Calculated properties

PBEsol run on SnPtS4, two-dimensional (2D) nanosheet, +0.5% biaxial strain in its plane finished: theoretical band gap = 1.2 eV
SCAN run on bcc columbium finished: theoretical band gap = 0.0 eV [observed: band gap = 0 eV (a metal, no gap)]
GW (G0W0@PBE) run on K2NaAsCl6 (No. 225), at 4 GPa finished: theoretical band gap = 4.9 eV
GW (G0W0@PBE) run on brucite-type H2CdO2, +1% biaxial strain in the (0001) plane, other dimensions held finished: theoretical band gap = 3.4 eV [observed: H2CdO2 (P-3m1): band gap = 4.45 eV (nanostructure, 40 nm, optical absorption)]
r2SCAN+rVV10+SOC run on YSc2Al2N5 (No. 44) finished: theoretical band gap = 0.9 eV
GW (G0W0@PBE) run on Na2O (Fm-3m), -1.2% uniaxial strain along [111] finished: theoretical band gap = 3.5 eV
PBE0@PBE run on WMoS2Se2 (No. 8), +1% biaxial strain in the (100) plane finished: theoretical band gap = 1.8 eV [observed: WMoS2Se2 (alloy, P63/mmc): optical gap = 1.74 eV (nanostructure, UV-Vis absorbance)]
mBJ run on Pb2ZrTiO6 (lead zirconate titanate 50/50) (No. 225) finished: theoretical band gap = 3.1 eV